rhombohedral V₂AlN [R3̄m], (112̄0) slab, thickness t = 7.1 Å | DFT-PBEsol | work function Φ 3.9 eV
hexagonal LaZnAsN [P6₃mc], (112̄0) slab, thickness t = 4.0 Å | DFT-HSE06 | work function Φ 4.3 eV
tetragonal V₄Pd₅ [I4/mmm], (001) slab, thickness t = 3.7 Å | DFT-HSE06 | work function Φ 4.4 eV
tetragonal Ag₂CuInSe₄ [I4̄2m], (100) slab, thickness t = 10.7 Å | DFT-PBEsol | work function Φ 5.4 eV
1T-TiTe₂ [P3̄m1], freestanding sheet, 1 monolayer | rev-vdW-DF2 (remark: doubtful) | work function Φ 5.0 eV; vs observed: TiTe2 (1T-CdI2 type, P-3m1): work function = 5.5 eV ((001) face, very-low-energy electron diffraction)
BaAg2Al [R-3m], (11-20) surface, 11.4 Å film | optB88-vdW | work function Φ 3.3 eV
hexagonal Be₂Hf [P6/mmm], (112̄0) slab, thickness t = 15.1 Å | DFT-PBEsol | work function Φ 4.3 eV
WMoS2Se2, Br substituting for Se (next to 2 Mo and 1 W) in a sheet, 1 in 12 | DFT-PBEsol (remark: doubtful) | work function Φ 4.4 eV